First-principles data

## SnSi5 [I-4m2, tetragonal]
GFN1-xTB (tight binding) results
shear modulus (Hill average): 36.90 GPa
Young's modulus (Hill average): 96.13 GPa
elastic constant C11: 138.2 GPa
elastic constant C12: 40.33 GPa
elastic constant C13: 63.12 GPa
elastic constant C33: 121.4 GPa

## HgZnS2 [P3m1], +2% uniaxial strain along [11-20]
PET-OMat-S+D3(BJ) (machine-learned potential) results
energy relative to the unstrained cell: 1.525 meV/atom
uniaxial stress, positive in tension: 1.069 GPa

## NbTi3Si8 [C222, orthorhombic]
SCAN results
density of states within about 0.4 eV of the Fermi level: 0.263 states/eV per atom

## cubic SrTiO3 [Pm-3m]
r2SCAN results
density: 5.109 g/cm³
mean distance to the nearest neighbour: 2.115 Å
lattice constant a: 3.907 Å
mean distance from the Sr site to its 12 nearest neighbours: 2.763 Å
measured: density = 5.13 g/cm³ (synthetic), a = 3.905 Å (cubic perovskite, single crystal, XRD)

## Al6PAs5 [P3m1, trigonal]
PBEsol results
lowest optical phonon at the zone centre (negative if imaginary): 45.82 cm⁻¹
mean electronic relative permittivity: 9.342
long-wavelength refractive index (mean over directions): 3.057

## BiFePbBaO6 [F-43m, cubic]
PBE results
volume: 14.7 Å³/atom

## AlGa3AsSb3 [P3m1, trigonal], (10-10)-plane biaxial strain: +2%
PBE results
density of states within about 0.2 eV of the Fermi level: 0.039 states/eV per atom
energy relative to the unstrained cell: 6.982 meV/atom
mean in-plane stress, positive in tension: 1.976 GPa

## CO2 [Pccn, orthorhombic]
PBE results
theoretical smallest direct gap: 5.886 eV

## rock salt VC
PBE results
lattice constant a: 4.154 Å
density: 5.834 g/cm³
mean distance to the nearest neighbour: 2.077 Å
measured: a = 4.182 Å (293 K), density = 5.83 g/cm³ (fcc, from lattice parameter)

## Ni3PtGe2Si2 [Pm, monoclinic]
PBE results
lattice constant a: 5.363 Å
lattice constant b: 3.483 Å
lattice constant c: 5.922 Å
density: 8.597 g/cm³
mean distance to the nearest neighbour: 2.358 Å
β of the conventional cell: 90.16 °

## 2H delafossite InCuO2
PBEsol results
lowest optical phonon at the zone centre (negative if imaginary): 36.91 cm⁻¹

## MnPtCo2 [Pmmm, orthorhombic]
PBE results
remark: not the ground state
net magnetic moment: 0.86 μB/atom